Computed values

crystal, space group, system, method, remark, theoretical bandgap [eV], measured
BaPbZr2O6, I-42m, -, HSEsol, -, 4.42, -
ordered In0.5Ga0.5Sb, #156, "(0001) biaxial strain, ε∥ = -3%, ε⊥ = 0", DFT (PBEsol), -, 0.00, "unstrained In0.5Ga0.5Sb (alloy, F-43m): band gap 0.34 eV"
Sn2SSe3, P3m1, +2% biaxial strain in the (0001) plane, HSE06@PBE, doubtful, 1.09, -
KYS2, #166, -, PBE0, -, 4.03, "KYS2 (R-3m): band gap 4.01 eV (doped, band edge in photoluminescence excitation)"
NbWMoS6, #8, (010) in-plane biaxial strain of -1.5%, r²SCAN+D3(BJ), -, 0.00, -
AlVC2, #156, -, rSCAN, -, 0.00, -
RbAgO, I4/mmm, started as I-4m2, WC, -, 1.45, -
Al6PAs3Sb2, P3m1, +1.6% biaxial strain in the (10-10) plane, HSE06@PBE, -, 0.81, -
Li3AlAs2Mo2O14, #2, -2.4% [001] uniaxial strain, AM05, -, 2.67, -
Au2BiAsO8, C2, -, SCAN, -, 1.33, -
cadmium dibromide, #164, -, PBEsol+D3(BJ), -, 2.66, CdBr2 (R-3m): band gap 4.5 eV
ordered LiTa0.5Nb0.5O3, #146, "+3.38% shear, axes [11-20] and [0001]", HSE06@PBE, -, 5.43, -
bismuth orthoarsenate, #82, at 1 gigapascals, PBE+D3, -, 3.26, -
SeS2, C2, -, GW (G₀W₀@PBE), -, 2.17, -
IrMoO5, #51, "+2.4% shear, axes [001] and [010]", r2SCAN meta-GGA, -, 0.00, -
zinc-blende aluminium arsenide, #216, +4.5% [001] uniaxial strain, DFT (PBE), -, 1.34, "unstrained AlAs (cubic, F-43m): band gap 2.16 eV (indirect)"